formula, space group, functional, V/N [Å^3/atom], experimental value
monoclinic Pd8Si2As, "C2/m, monoclinic", DFT-r2SCAN, 14.7, -
cubic Zn3Ga, "Pm-3m, cubic", DFT-r2SCAN, 15.1, -
orthorhombic Y3Rh2Si3, "Cmcm, orthorhombic", DFT-r2SCAN, 19.1, -
Sc2Co7, C2/m, DFT-r2SCAN, 12.9, -
cubic YRu, "Pm-3m, cubic", DFT-r2SCAN, 19.5, -
double perovskite Sr2YbIrO6, -, DFT-r2SCAN, 13.5, -
tetragonal AcAsSe, "P4/nmm, tetragonal", r2SCAN+rVV10, 27.5, -
orthorhombic Sr5Ga9, "Cmcm, orthorhombic", DFT-r2SCAN, 24.4, -
monoclinic Tl2TcCl4F2, "C2/m, monoclinic", r2SCAN+rVV10, 22.5, -
Yb4Ni13C4, Cmmm, DFT-r2SCAN, 12.6, -
tetragonal CsIr2As2, "I4/mmm, tetragonal", DFT-r2SCAN, 24.1, -
orthorhombic Ca3Ru2Ga9, "Immm, orthorhombic", DFT-r2SCAN, 18.1, -
tetragonal MnFe2Rh9, "P4/mmm, tetragonal", DFT-r2SCAN, 13.6, -
CuTe, C2/m, DFT-r2SCAN, 23.3, CuTe (Pmmn): volume 21.37 Å³/atom (diffraction)
trigonal GeAtBr, "P3m1, trigonal", r2SCAN+rVV10, 33.2, -
FeRhPd6, P4/mmm, DFT-r2SCAN, 14.6, -
LiPuBr6, C2/m, r2SCAN+rVV10, 30.5, -
NbVSi4, P2, DFT-r2SCAN, 13.6, -
Pa6P2Te3S, C2/m, r2SCAN+rVV10, 24.8, -
monoclinic AgAsS2, "P21, monoclinic", DFT-r2SCAN, 21.6, AgAsS2 (R-3): volume 21.44 Å³/atom (diffraction)
Ce6PuCoTl2, Fm-3m, DFT-r2SCAN, 26.5, -
tetragonal MgMoRu2, "P4/mmm, tetragonal", DFT-r2SCAN, 14.8, -
Pt5Cu2Ga, Pbam, DFT-r2SCAN, 14.2, -
monoclinic Cs3DyEr2Se6, "C2/m, monoclinic", r2SCAN+rVV10, 31.4, -